At the DFT-r2SCAN level, As₂BaGeO₈ in C2/m shows an atomic volume of 14 Å³ per atom.
According to DFT-r2SCAN, Bi7Ta3O18 in C2/m has an atomic volume of 15 Å³ per atom. As measured, it has a volume of 14.47 Å³/atom (293 K, diffraction).